We ran DFT-PBE on the (1 1 0) face of alpha-copper indium diselenide (d_slab = 8.3 Å) and found that its surface energy per unit area is 0.32 J m-2.
We ran DFT (LDA) on the (010) surface of MgCd3O4 (space group Cm) (8.9 Å film) (remark: doubtful: it includes the strain energy of another functional's geometry) and found that its surface energy per unit area is 1.04 J m-2.
We ran DFT-PBE on a neutral Mg vacancy in Li4CaMgSi2 (space group R3m) (32-atom cell, from the pure elements) (remark: doubtful: it includes the strain energy of another functional's geometry) and found that its energy of formation is -0.01 eV.
When Ru substituting for Al in B2 CoAl (space group Pm-3m) (1 in 16) is calculated with DFT-PBEsol, the length of lattice vector a is 2.833 Å, the ⟨d⟩ from the doped site to its 8 NNs is 2.464 Å and the lattice volume change on a per-atom basis is 1.096 %.
When ScAl5In2N8 (space group P2/m) is calculated with MACE-MPA-0 (machine-learned potential), the volume per atom is 10.0 Å^3/atom.
Experiment gives SiO2 (amorphous) an ionisation energy of 9.4 eV. We ran HSE06@PBE on the (1 0 0) face of α-cristobalite silicon dioxide (space group P43212) (d_slab = 12.6 Å) and found that its ionisation energy is 8.18 eV.
When the (11-20) face of BiCu (space group P63/mmc) (d_slab = 11.1 Å) is calculated with MACE-MPA-0 (machine-learned potential), the surface energy per unit area is 0.52 J m-2.
We ran DFT (LDA) on a (110)-oriented film of gallium(III) arsenide (roughly 10 Å in thickness, outermost As sites occupied by Sb) and found that its calculated band gap Eg is 0.28 eV.
We ran DFT-PBE on Ta7Nb (space group Im-3m) and found that its length of lattice vector a is 6.633 Å.
In the lab, Si3N4 (P63/m) shows a formation enthalpy of -828 kJ/mol (powder, 298.15 K, fluorine combustion calorimetry). When beta-silicon nitride is calculated with DFT-PBE (remark: doubtful: it includes the strain energy of another functional's geometry), the enthalpy of formation is -1.10 eV per atom.
When Cs5KTe2H2 (space group I4/mmm) is calculated with DFT-PBEsol, the calculated band gap Eg is 1.85 eV.
We ran DFT-PBEsol on the (11-20) face of AlBN2 (space group R3m) (d_slab = 8.5 Å) and found that its surface energy per unit area is 1.31 J m-2.
When the (010) surface of SnGe (space group P21/m) (8.8 Å film, hydrogen-capped) is calculated with DFT-PBE, the ionisation energy is 4.52 eV.
When Y4SO5 (space group P21212) is calculated with DFT-PBEsol, the calculated band gap Eg is 2.97 eV.
When a neutral Sn vacancy in SnGeS2Se2 (space group C2/m) (36-atom cell, from the pure elements) is calculated with vdW-DF-cx (remark: doubtful: it includes the strain energy of another functional's geometry), the energy of formation is 3.29 eV.
We ran PBE+D3(BJ) on a neutral Se-on-S antisite (site 3 of 3) in Mo4Se4TeS3 (space group Cm) (24-atom cell) and found that its average nearest-neighbor outward relaxation at the defect site is 0.020 Å and its maximum host-atom displacement is 0.022 Å.
We ran DFT-PBEsol on the (1 1 0) face of chalcopyrite copper gallium telluride (d_slab = 8.6 Å) (remark: doubtful: it includes the strain energy of another functional's geometry) and found that its surface energy per unit area is 0.39 J m-2.
When TaWMo3 (space group Cm) is calculated with DFT-PBEsol (remark: without LO-TO splitting), the highest optical phonon frequency at Γ is 249 cm⁻¹.
We ran PET-OMAD-S (machine-learned potential) on Bi4Sb3As (space group R3m) and found that its volume per atom is 31.3 Å^3/atom.
When the (1 0 0) face of NaMnP (space group P4/nmm) (d_slab = 3.8 Å) is calculated with DFT-PBE, the vacuum work function is 2.95 eV.
When the (1 1 1) face of antifluorite potassium sulphide (d_slab = 8.5 Å) is calculated with DFT-PBE, the ionisation energy is 3.07 eV.
When B substituting for C in rock-salt HfC (space group Fm-3m) (1 in 16) is calculated with DFT-PBE, the length of lattice vector a is 4.657 Å, the ⟨d⟩ from the doped site to its 6 NNs is 2.362 Å and the lattice volume change on a per-atom basis is 0.641 %.
When a neutral Ge vacancy in Si2CGe (space group R3m) (28-atom cell, from the pure elements) is calculated with DFT-PBE (remark: doubtful: it includes the strain energy of another functional's geometry), the energy of formation is -2.84 eV.
When the (1 1 0) face of MgCdO2 (space group P4/mmm) (d_slab = 9.2 Å) is calculated with HSE06@PBE, the calculated minimum direct band gap is 3.331 eV.
When a free-standing 2D crystal of lead monoxide (space group P4/nmm) (4 layers thick) is calculated with rVV10, the ionisation energy is 4.36 eV.
We ran PBE0 on La2AlGaO6 (space group R-3) (remark: doubtful: it includes the strain energy of another functional's geometry) and found that its excess enthalpy over a mechanical mixture of R-3c LaAlO3 and R-3c LaGaO3 is 3.604 meV per atom.
We ran DFT-PBEsol on Se substituting for As in CuAu-I ordered InGaAs2 (space group P-4m2) (1 in 16) (remark: doubtful: it includes the strain energy of another functional's geometry) and found that its energy of substitution is 0.08 eV.
When CuZnSTe (space group R3m) is calculated with r2SCAN+rVV10, the DOS within ~0.2 eV of EF is 0.389 states/eV per atom and the ⟨vF⟩ is 4.786 10⁵ m/s.
In the lab, GaN (P63mc) shows an ionisation energy of 7.5 eV (p-type; sum of electron affinity and band gap). When the (10-10) face of wurtzite gallium(III) nitride (d_slab = 11.2 Å) is calculated with DFT-PBE, the ionisation energy is 5.66 eV.
We ran DFT-PBE on the (1 0 0) face of Au4N3F3 (space group C2) (d_slab = 13.4 Å) and found that its nearest-neighbor distance averaged over all atoms is 2.004 Å, its slab thickness d between the centres of the outermost atoms is 13.37 Å and its minimum distance between any two atoms is 1.856 Å.
We ran DFT-HSE06 on the (11-20) surface of PbSnSSe (space group R3m) (8.4 Å film) and found that its CBM depth below vacuum is 3.31 eV.
When BaSrGe2O6 (space group P4/mmm) is calculated with DFT-PBE (remark: doubtful), the DOS within ~0.4 eV of EF is 0.036 states/eV per atom.